First-principles data

CdZn3S3Te (space group Cm)
functional: Stillinger-Weber (force field)
volume per atom: 23.3 Å^3/atom

MoSTe, bismuth-on-tellurium substitution in a sheet, 1 of 12 replaced
functional: DFT-HSE06
remark: doubtful
valence band maximum below the vacuum level: 6.13 eV

inverse spinel magnesium gallate (space group Imma)
functional: vdW-DF2
computed largest energy gap near the Fermi level: 2.679 eV
computed energy gap between occupied and unoccupied states: 2.679 eV

CoCu (space group P-6m2), (11-20) facet, film 6.1 angstroms in thickness
functional: DFT-PBEsol
magnetization M: 0.84 μB per atom

calcium bromide, (001) thin film, t ≈ 11 Å, outermost Ca atoms replaced with Pb
functional: DFT-PBE
computed band gap: 3.07 eV

TaN (space group P63/mmc), (10-10) surface, 10.2 Å film
functional: DFT-PBEsol
surface energy per unit area: 2.55 J m⁻²

SnPtSe4 (space group P2/m)
functional: rVV10
remark: doubtful
D(E) averaged from about 0.2 eV below to about 0.2 eV above EF: 0.079 states/eV per atom

HfSnSi2O8 (space group I-4m2)
functional: DFT-PBEsol
computed largest energy gap near the Fermi level: 2.571 eV
computed energy gap between occupied and unoccupied states: 2.571 eV

beta-Mn2V2O7 (space group C2/m)
functional: PET-OMat-S (machine-learned potential)
remark: not the ground state
volume per atom: 13.3 Å^3/atom
observed: volume 12.85 Å³/atom (diffraction)

Ge2N2O (space group Cmc21), (110) surface, 19.7 Å film
functional: PBE0@PBE
valence band maximum below the vacuum level: 7.90 eV

In2GaAlO6 (space group P-6m2), neutral gallium-on-indium antisite defect, supercell size: 30 atoms, reference: pure elements
functional: DFT-PBEsol
defect formation enthalpy ΔHf: -0.43 eV

W2Mo2S5Se3 (space group P3m1)
functional: HSE06@PBE
computed largest energy gap near the Fermi level: 0.963 eV
computed energy gap between occupied and unoccupied states: 0.963 eV

hafnium titanate (space group Pmma), nitrogen-on-oxygen substitution (next to 3 Hf), doped with 12.5% nitrogen
functional: LDA (VWN)
total spin moment ms of the cell: 1 μB
maximum atom-resolved spin moment: 0.540 μB

tantalum pentoxide (space group Pbam), neutral oxygen vacancy (site 2 of 3), 28-atom simulation cell
functional: DFT-PBE
mean radial shift ⟨Δr⟩ of the defect's first neighbours (negative if inward): 0.822 Å
max. displacement of host atoms: 1.249 Å

Fe2Co (space group Fmmm), (010) facet, film 7.9 angstroms in thickness
functional: DFT-PBEsol
work function Φ: 5.02 eV

ZnAl3C3 (space group R3m), (11-20) facet, film 8.4 angstroms in thickness
functional: DFT-r2SCAN
remark: doubtful: it includes the strain energy of another functional's geometry
surface energy per unit area: 1.93 J m⁻²

3C-silicon carbide, (110) facet, 4.6 Å thick hydrogen-passivated film
functional: DFT (LDA)
valence band maximum below the vacuum level: 5.41 eV

hexagonal cesium cadmium bromide, (10-10) facet, film 6.6 angstroms in thickness
functional: revTPSS
electron affinity (EA): 2.26 eV

Zr2NbN3 (space group P-3m1), carbon-on-nitrogen substitution (next to 6 Zr), 1 of 12 replaced
functional: DFT-PBE
substitution energy: 1.42 eV

AuTlI4 (space group P2_1/c), nanosheet, layer number N = 1
functional: rev-vdW-DF2
valence band maximum below the vacuum level: 6.13 eV

GaAl7As4Sb4 (space group Cm), tin-on-antimony substitution (site 4 of 4), doped with 25% tin
functional: DFT-r2SCAN
lattice parameter a: 27.82 Å
cell length b: 4.135 Å
lattice parameter c: 7.284 Å
mean dopant-site bond length (CN = 4): 2.669 Å
volume change per atom: 0.116 %

ScGaAl2N4 (space group Pm), Mg substituting for Sc, under +3% of biaxial strain in the (010) plane ({11-20} on the underlying hexagonal axes), 1 in 4
functional: DFT-PBEsol
lattice parameter a: 5.293 Å
cell length b: 3.127 Å
lattice parameter c: 5.767 Å
mean dopant-site bond length (CN = 4): 2.077 Å
volume change per atom: -1.011 %

NaLiY2Se4 (space group C2/m), (010) facet, film 6.1 angstroms in thickness
functional: HSE06@PBE
computed band gap: 2.30 eV

NaH3SO5 (space group Cc), N substituting for O (site 5 of 5), 5% N
functional: DFT-PBEsol
remark: doubtful
maximum atom-resolved spin moment: 0.263 μB